BaSnF6 (R-3): theory against experiment

Lattice constant a
- expt.: 7.428 Å (KOsF6 type)
- expt.: 7.428 Å (single crystal, single-crystal X-ray diffraction)
- calculated, r²SCAN: 7.386 Å
- calculated, PBE: 7.616 Å

Lattice constant c
- expt.: 7.418 Å (single crystal, single-crystal X-ray diffraction)
- calculated, PBE: 7.525 Å
- calculated, r²SCAN: 7.381 Å